Calculated properties

revTPSS run on MoMg6 in Fm-3m, no. 225 finished: DOS within ~0.2 eV of EF = 0.927 states/eV per atom
PET-MAD-S 1.6+D3(BJ) (machine-learned potential) run on Cd2HgZn2Te5 in I-4m2, no. 119, in the unit cell of Mg2HgZn2Te5 finished: bulk modulus B = 48 GPa
MACE-MPA-0 (machine-learned potential) run on Hf4CdC2As in P-6m2, no. 187 finished: lowest zone-centre optic mode frequency (negative when imaginary) = 49.61 cm-1
DFT-HSE06 run on ferroelectric orthorhombic zirconium(IV) oxide, +3% equibiaxial strain in (010) (remark: doubtful: two programs disagree under PBEsol) finished: E_strained − E_unstrained = 20.40 meV/atom
r2SCAN+rVV10 run on LaIrFeB2 in I-4m2, no. 119, in the unit cell of ScIrFeB2 finished: calculated electronic band gap = 0.00 eV
DFT (LDA) run on In2Ga5N7 in R3m, no. 160 finished: harmonic mean of the directional hole effective masses = 0.323 mₑ
DFT-PBEsol run on BaBi2ZrO6 in R3 finished: formation energy = -2.25 eV per atom
DFT-PBEsol run on Mn2FeGa in P4/mmm, no. 123 finished: DOS within ~0.2 eV of EF = 0.826 states/eV per atom, ⟨vF⟩ = 2.532 10⁵ m/s, spin polarization near the Fermi level = 0.09 %, highest spin moment of any atom = 1.914 μ_B, MAE per atom (> 0 for easy axis) = 0.117 meV/atom, MCA energy density (+ easy axis, − easy plane) = 1.615 MJ/m³
DFT-PBEsol run on BaSrAg2Au2Sn2Se8 in P2, -1% biaxial strain in the (001) plane finished: volume per atom = 27.0 Å³ per atom
PET-OMat-S (machine-learned potential) run on PbGe11Si2 in R3m finished: C44 = 30.84 GPa, Poisson's ratio (Hill) = 0.241, isotropic aggregate VP = 4.410 km s⁻¹, transverse sound velocity vt of the polycrystalline aggregate = 2.576 km s⁻¹, Debye characteristic temperature from elastic data = 292.7 K
MACE-MPA-0 (machine-learned potential) run on Ga2S3 (digallium trisulfide) in Cm, no. 8, uniaxial strain ∥ [001]: +0.8% finished: volume per atom = 25.3 Å³ per atom [experiment: unstrained Ga2S3 (Cc): volume 21.34 Å³/atom (294 K, diffraction)]
MACE-MPA-0 (machine-learned potential) run on CoNi2In4 in R-3m, no. 166 finished: C44 = 34.25 GPa, Poisson's ratio (Hill) = 0.350, isotropic aggregate VP = 3.613 km s⁻¹, transverse sound velocity vt of the polycrystalline aggregate = 1.736 km s⁻¹, Debye characteristic temperature from elastic data = 217.5 K